Simulation summary

HgZn<sub>5</sub>Se<sub>6</sub> (space group Pm), point defect Cl<sub>Se</sub> (site 3 of 6), 16.7% Cl by r²SCAN+D3(BJ) -> calculated largest E<sub>g</sub> near the Fermi energy 0.309 eV, calculated energy separation between the highest filled and lowest empty states 0.000 eV
HfZrO4 (space group I-4m2), neutral Hf-on-Zr antisite, 30-atom cell by HSE -> calculated largest E<sub>g</sub> near the Fermi energy 5.789 eV, calculated energy separation between the highest filled and lowest empty states 5.789 eV
Sr<sub>2</sub>ZrTiO<sub>6</sub> (space group I4/m), neutral point defect Zr<sub>Sr</sub>, 40-atom cell by r²SCAN+D3(BJ)-ATM -> calculated largest E<sub>g</sub> near the Fermi energy 3.203 eV, calculated energy separation between the highest filled and lowest empty states 0.049 eV
ordered Ge<sub>0.625</sub>Si<sub>0.375</sub> (space group P1), point defect In<sub>Si</sub> (site 3 of 3), 1 in 12 by optB86b-vdW -> calculated largest E<sub>g</sub> near the Fermi energy 0.281 eV, calculated energy separation between the highest filled and lowest empty states 0.000 eV
calcite (CaCO<sub>3</sub>) by WC -> calculated largest E<sub>g</sub> near the Fermi energy 5.063 eV, calculated energy separation between the highest filled and lowest empty states 5.063 eV
AlSc<sub>2</sub>N<sub>3</sub> (space group Immm) by r²SCANh -> calculated largest E<sub>g</sub> near the Fermi energy 1.554 eV, calculated energy separation between the highest filled and lowest empty states 1.554 eV
T2-MgAl<sub>2</sub>C<sub>2</sub> by GGA-PBE -> calculated largest E<sub>g</sub> near the Fermi energy 1.720 eV, calculated energy separation between the highest filled and lowest empty states 1.720 eV
InAlSb2 (space group P-4m2), Sn substituting for Sb, 1 in 16 by GGA-PBEsol -> calculated largest E<sub>g</sub> near the Fermi energy 0.412 eV, calculated energy separation between the highest filled and lowest empty states 0.000 eV
low quartz (SiO<sub>2</sub>), point defect Sb<sub>Si</sub>, 16.7% Sb by PBE0 -> calculated largest E<sub>g</sub> near the Fermi energy 2.581 eV, calculated energy separation between the highest filled and lowest empty states 2.436 eV, total spin moment per cell 1 μ_B, max. atomic spin moment m<sub>s</sub> 0.240 μ_B; vs expt.: undoped SiO2 (hexagonal, P3121): band gap 8.9 eV (direct)
Al<sub>6</sub>P<sub>5</sub>As (space group P3m1) by GGA-PBEsol -> calculated largest E<sub>g</sub> near the Fermi energy 1.152 eV, calculated energy separation between the highest filled and lowest empty states 1.152 eV
Ag4OS (space group P-43m), F substituting for O, 1 in 4 by GGA-PBEsol -> calculated largest E<sub>g</sub> near the Fermi energy 0.234 eV, calculated energy separation between the highest filled and lowest empty states 0.000 eV
SnS2 (space group I41/amd) by HSEsol -> calculated largest E<sub>g</sub> near the Fermi energy 1.968 eV, calculated energy separation between the highest filled and lowest empty states 1.968 eV; vs expt.: SnS2 (hexagonal, P-3m1): band gap 2.3 eV
In<sub>2</sub>GaAlO<sub>6</sub> (space group P-6m2), neutral point defect V<sub>O</sub> (next to 1 Al), 30-atom cell by HSE06@PBE -> calculated largest E<sub>g</sub> near the Fermi energy 1.713 eV, calculated energy separation between the highest filled and lowest empty states 0.991 eV
ordered Ge<sub>0.5</sub>Si<sub>0.5</sub>O<sub>2</sub> (space group Pc), neutral point defect V<sub>O</sub> (site 1 of 4), 24-atom cell by HSE06@PBE -> calculated largest E<sub>g</sub> near the Fermi energy 6.206 eV, calculated energy separation between the highest filled and lowest empty states 6.206 eV
GeS, point defect Pb<sub>Ge</sub> in a sheet, 1 in 16 by HSE06@PBE -> calculated largest E<sub>g</sub> near the Fermi energy 2.416 eV, calculated energy separation between the highest filled and lowest empty states 2.416 eV
orthorhombic perovskite BaTiO<sub>3</sub>, under +2.4% of biaxial strain in the (001) plane by DFT-LDA -> calculated largest E<sub>g</sub> near the Fermi energy 2.060 eV, calculated energy separation between the highest filled and lowest empty states 2.060 eV; vs expt.: unstrained BaTiO3 (P4mm): band gap 3.2 eV